Calculated properties

Crystal  Symmetry  Case  Method  Remark  Result  expt.
trigonal Ga2AlN2As  P3m1  neutral vacancy on the As sublattice (V(As)), supercell size: 24 atoms  DFT-PBEsol  -  avg. 1NN radial relaxation around the defect (+ outward, − inward) -0.337 Å; greatest distance moved by any host atom 0.403 Å  -
trigonal TiGeSi2C2Sn2  P3m1  -  DFT-PBEsol  doubtful: it includes the strain energy of another functional's geometry  mixing energy relative to GeSiCSn and TiSiCSn in the P3m1 structure 33.39 meV per atom  -
tetragonal ordered LiCl0.5Br0.5(110)  P4/mmm  10.7 Å thin film  DFT-PBE  -  mean nearest-neighbour distance 2.548 Å; film thickness t from the outermost nuclear positions 8.442 Å; shortest nearest-neighbor distance 2.420 Å  -
tetragonal W2AlSi3  P4mm  -  DFT-PBE  -  E_f -0.29 eV per atom  -
orthorhombic Sn3ZnO4  Pmm2  -  PBE+D3(BJ)  -  volume per atom 17.4 A^3/atom  -
orthorhombic Li4TiO4  Cmcm  vanadium at the Ti position, 1/4 substitution  DFT-PBE  -  net μ_spin per cell 1 μB; highest spin moment of any atom 0.877 μB  -
Cu2Te4BrCl  -  sheet  PET-OMat-S+D3(BJ) (machine-learned potential)  doubtful: it relaxed to a cell whose proportions differ from the given one's by over 8%  ΔE_mix vs. isostructural 2D CuTe2Cl and 2D CuTe2Br 0.365 meV per atom  -
β-SbO2  C2/c  -  DFT-PBEsol  -  volume per atom 12.7 A^3/atom  volume 12.66 Å³/atom (diffraction)
rhombohedral ordered Mg0.5Zn0.5O  R-3m  -  DFT-PBEsol  -  cell parameter a 3.007 Å; lattice parameter c 14.62 Å  -
triclinic ordered Hf0.25Zr0.75O2  P1  -  AM05  doubtful: it includes the strain energy of another functional's geometry  mixing energy relative to HfO2 and ZrO2 in the Pca21 structure 0.074 meV per atom  -
monoclinic LuGaO3  C2/m  -  MACE-MPA-0 (machine-learned potential)  -  E_f -2.95 eV per atom  -
orthorhombic Mo2WFe3Ge2  Pmm2  -  DFT-PBE  doubtful: the cell and its end members may not have kept one structure  mixing energy relative to Mo3Fe3Ge2 and W3Fe3Ge2 in the Pmmm structure 10.76 meV per atom  -